SrZn4S5 (space group #166) / PBEsol / computed direct band gap: 0.385 eV
InSbSTe2, sheet, in the BiSbSTe2 lattice / PBEsol / computed direct band gap: 0.920 eV
LiAgTa2O6 (space group #146), (0001) biaxial strain, ε_∥ = -1.5%, ε_⊥ = 0 / HSE06@PBE / computed direct band gap: 4.140 eV
wurtzite gallium antimonide / GW (G₀W₀@PBE) / computed direct band gap: 0.677 eV [measured: GaSb (P63mc): band gap 0.84 eV (nanostructure, monochromated valence EELS onset)]
willemite-II silicon nitride, -0.75% [111] uniaxial strain / HSE06@PBE / computed direct band gap: 5.672 eV [measured: unstrained Si3N4 (γ, spinel, Fd-3m): band gap 5.05 eV]
GeSi3 (space group #115), +1.2% (100) biaxial strain / GFN1-xTB (tight binding) (remark: doubtful: the gap is so narrow that the bands may be crossed or inverted) / computed direct band gap: 0.366 eV
Ba2BiTaS6 (space group #225) / PBE / computed direct band gap: 1.160 eV
InGaAl2O6 (space group R3) / HSE06@PBE / computed direct band gap: 4.507 eV
Sc2O3 (space group P-3m1) / HSE06 / computed direct band gap: 5.543 eV [measured: Sc2O3 (bixbyite, Ia-3): band gap 6.3 eV]
ScAlN2 (space group P3m1) / GW (G₀W₀@LDA) / computed direct band gap: 4.518 eV
GeSi2O6 (space group C2) / PBE / computed direct band gap: 5.081 eV
ZrPtS4 (space group #10), -1% (100) biaxial strain / PBE+D3(BJ) / computed direct band gap: 0.770 eV
fluorite CdF2 (space group Fm-3m), +0.8% biaxial strain in the (111) plane / HSE06@PBE / computed direct band gap: 5.436 eV [measured: unstrained CdF2 (Fm-3m): smallest direct gap 8.7 eV]
K4ZnP2 (space group #166) / r2SCAN / computed direct band gap: 1.340 eV
gallium phosphide, +2% (110) biaxial strain / PW91 / computed direct band gap: 1.050 eV [measured: unstrained GaP (F-43m): smallest direct gap 2.88 eV (0 K)]
cadmium chloride (space group #166), +3% shear, axes [1-100] and [0001] / r2SCAN+D3(BJ) / computed direct band gap: 4.312 eV [measured: unstrained CdCl2 (R-3m): band gap 6.4 eV (single crystal, near-normal-incidence reflectance)]